Computed values

* BeO (F-43m): GW (G0W0@PBE) calculated electronic band gap 9.40 eV [measured: BeO (wurtzite, P63mc): band gap 10.6 eV]